Formula, Space group, Method, Remark, Result, measured
Mg2V3CN4, "R-3m, No. 166", r²SCAN, the magnetic order is undecided, max. atomic moment 0.84 μB; magnetization 0.14 T; modulus of the electron spin polarization P(EF) 41 %; ferromagnetic stabilization energy relative to the lowest competing magnetic order 1 meV per magnetic atom, -
Rh2HfAl, "Fm-3m, No. 225", r²SCAN, the magnetic order is undecided, max. atomic moment 0.14 μB; magnetization 0.05 T; modulus of the electron spin polarization P(EF) 12 %; ferromagnetic stabilization energy relative to the lowest competing magnetic order 1 meV per magnetic atom, -
MnRhBe2, Fm-3m, r²SCAN, -, max. atomic moment 3.31 μB; magnetization 0.92 T; modulus of the electron spin polarization P(EF) 48 %; ferromagnetic stabilization energy relative to the lowest competing magnetic order 49 meV per magnetic atom, -
FeGeSe2, "Aem2, No. 39", r²SCAN, -, max. atomic moment 3.10 μB; magnetization 0.00 T; ferromagnetic stabilization energy relative to the lowest competing magnetic order -284.1 meV per magnetic atom, -
KMnP, "P4/nmm, No. 129", r2SCAN+rVV10, -, max. atomic moment 3.88 μB; magnetization 0.00 T; ferromagnetic stabilization energy relative to the lowest competing magnetic order -472 meV per magnetic atom, "ordered moment 3.96 μB (powder, for Mn, 12 K, neutron diffraction)"
PaUCo2, "Pmma, No. 51", r²SCAN, the magnetic order is undecided, max. atomic moment 1.79 μB; magnetization 0.32 T; modulus of the electron spin polarization P(EF) 36 %; ferromagnetic stabilization energy relative to the lowest competing magnetic order 0.0 meV per magnetic atom, -
RaPt2O4, "I41/a, No. 88", r²SCAN, -, max. atomic moment 0.19 μB; magnetization 0.00 T; modulus of the electron spin polarization P(EF) 0.0 %; ferromagnetic stabilization energy relative to the lowest competing magnetic order -5 meV per magnetic atom, -
AgFe2GaTe4, "I-42m, No. 121", r2SCAN+rVV10, -, max. atomic moment 3.27 μB; magnetization 0.00 T, -
IrOF4, "I4/m, No. 87", r2SCAN+D4, -, max. atomic moment 0.84 μB; magnetization 0.00 T; ferromagnetic stabilization energy relative to the lowest competing magnetic order -121.2 meV per magnetic atom, -
PaH2, Fm-3m, r²SCAN, -, max. atomic moment 0.82 μB; magnetization 0.00 T; modulus of the electron spin polarization P(EF) 0.0 %; ferromagnetic stabilization energy relative to the lowest competing magnetic order -94 meV per magnetic atom, -
FeGaAs2, I-42d, r²SCAN, -, max. atomic moment 3.31 μB; magnetization 0.00 T; ferromagnetic stabilization energy relative to the lowest competing magnetic order -380 meV per magnetic atom, -
CuCrF6, R-3, r2SCAN+U, -, max. atomic moment 2.18 μB; magnetization 0.13 T, -
MnGe3Te4, "Pm, No. 6", r2SCAN+rVV10, -, max. atomic moment 4.41 μB; magnetization 0.00 T; ferromagnetic stabilization energy relative to the lowest competing magnetic order -42 meV per magnetic atom, -
KNiC2, "P4/mmm, No. 123", r2SCAN+rVV10, -, max. atomic moment 0.98 μB; magnetization 0.00 T; ferromagnetic stabilization energy relative to the lowest competing magnetic order -20 meV per magnetic atom, -
WMnP2, "P63/mmc, No. 194", r²SCAN, -, max. atomic moment 2.71 μB; magnetization 0.00 T; modulus of the electron spin polarization P(EF) 0.0 %; ferromagnetic stabilization energy relative to the lowest competing magnetic order -31 meV per magnetic atom, -
LiNiO2, "I41/amd, No. 141", r2SCAN+U, -, max. atomic moment 1.19 μB; magnetization 0.35 T; modulus of the electron spin polarization P(EF) 100 %; ferromagnetic stabilization energy relative to the lowest competing magnetic order 14 meV per magnetic atom, -